Computed values

GFN1-xTB (tight binding) gives Mo3ReS8 [Pmm2] (under biaxial strain of -3% in the (010) plane) (remark: doubtful: it relaxed to a cell whose proportions differ from the given one's by over 8%) an average volume per atom of 17 Å³ per atom.
r2SCAN gives MoSnS4 [Cmmm] an average volume per atom of 21 Å³ per atom.
r2SCAN+D3(BJ) predicts that ordered GaP0.5As0.5 [P3m1] (P3m1-ordered, unlike-pair fraction 17%) has an average volume per atom of 21 Å³ per atom.
SevenNet-l3i5 (machine-learned potential) predicts that Cr2PI [Pmn21] (+1% uniaxial strain along [001]) has an average volume per atom of 19 Å³ per atom.
r2SCAN predicts that TaNbMoP3 [Amm2] (-1% uniaxial deformation along [100]) has an average volume per atom of 15 Å³ per atom.
GFN1-xTB (tight binding) predicts that CaF2-type CoSi2 (under biaxial strain of +1.5% in the (001) plane) has an average volume per atom of 14 Å³ per atom. As measured, unstrained CoSi2 (Fm-3m) has a volume of 12.87 Å³/atom (diffraction).
LDA predicts that TiMoSeS [P3m1] (-0.75% uniaxial deformation along [11-20]) has an average volume per atom of 15 Å³ per atom.
PET-OMat-S (machine-learned potential) predicts that Co6TiSiGe5 [P6mm] (at 10 gigapascals) has an average volume per atom of 12 Å³ per atom.
PBEsol predicts that Ge5SiN8 [I-4] has an average volume per atom of 11 Å³ per atom.
rigid-ion Morse (force field) predicts that Zn3SiO5 [P4/nmm] has an average volume per atom of 10 Å³ per atom.
PBEsol gives Zr5Al2C3 [R-3m] (-0.8% biaxial strain in the (11-20) plane) an average volume per atom of 16 Å³ per atom.
PET-MAD-S 1.6 (machine-learned potential) predicts that zincblende ZnS (-1% uniaxial deformation along [110]) has an average volume per atom of 19 Å³ per atom. In experiments on unstrained ZnS (F-43m), the volume is 19.84 Å³/atom (diffraction).
PET-OMat-S (machine-learned potential) predicts that KLaTi2O6 [I-42m] (+1% uniaxial deformation along [001]) has an average volume per atom of 12 Å³ per atom.
MACE-MPA-0 (machine-learned potential) gives MnCoPdPt [Pmm2] (remark: not the ground state) an average volume per atom of 14 Å³ per atom.
PBE gives Hf3MoN2 [Imm2] an average volume per atom of 15 Å³ per atom.
PBE predicts that AsAlNSb [P3m1] has an average volume per atom of 22 Å³ per atom.
PBE predicts that hexagonal MoP (+2.4% uniaxial deformation along [11-20]) has an average volume per atom of 15 Å³ per atom. Measurements on unstrained MoP (P-6m2) find a volume of 14.35 Å³/atom (diffraction).
PBE+D3(BJ) gives NbMoN2Br2 [P-6m2] an average volume per atom of 15 Å³ per atom.
CHGNet 0.3.0 (machine-learned potential) gives calcite LuBO3 [R-3c] (-2% biaxial strain in the (0001) plane) an average volume per atom of 11 Å³ per atom. Experiment gives unstrained LuBO3 (R-3c) a volume of 11.31 Å³/atom (diffraction).
PET-OMAD-S (machine-learned potential) gives InAlTe3 [P6_3/mmc] an average volume per atom of 31 Å³ per atom.
GFN1-xTB (tight binding) gives In5As4Sb [Cm] an average volume per atom of 29 Å³ per atom.
CHGNet 0.3.0 (machine-learned potential) predicts that IrAg [Cmmm] has an average volume per atom of 16 Å³ per atom.
PET-OMat-S (machine-learned potential) gives ordered Sc0.75Al0.25N [Pmmm] an average volume per atom of 11 Å³ per atom.
PBE+D3(BJ) gives ordered MoS1.5Se0.25Te0.25 [Pm] (at 8 gigapascals) an average volume per atom of 17 Å³ per atom.
SevenNet-l3i5 (machine-learned potential) gives SnGeO4 [Cmmm] (at 2.5 GPa) an average volume per atom of 11 Å³ per atom.
PET-OMat-S (machine-learned potential) predicts that KTlTeCl6 [P42/mmc] (at 4.5 GPa) has an average volume per atom of 25 Å³ per atom.
PBEsol gives Hf2NbN3 [P-3m1] (+4.5% uniaxial deformation along [0001]) an average volume per atom of 11 Å³ per atom.
vdW-DF-C09 gives GaBNP [P3m1] (at 6 GPa) an average volume per atom of 12 Å³ per atom.
PET-OMat-S (machine-learned potential) gives wurtzite SnC [P6_3mc] an average volume per atom of 16 Å³ per atom.
PET-MAD-S 1.6 (machine-learned potential) gives IrPt2NiSi2 [R-3m] (at 4 gigapascals) an average volume per atom of 14 Å³ per atom.
r2SCAN+rVV10 predicts that CoPt3Ni4Si8 [Cm] (-1.5% uniaxial strain along [001]) has an average volume per atom of 13 Å³ per atom.
SevenNet-0 (machine-learned potential) predicts that spinel ZnGa2O4 [Fd-3m] has an average volume per atom of 11 Å³ per atom.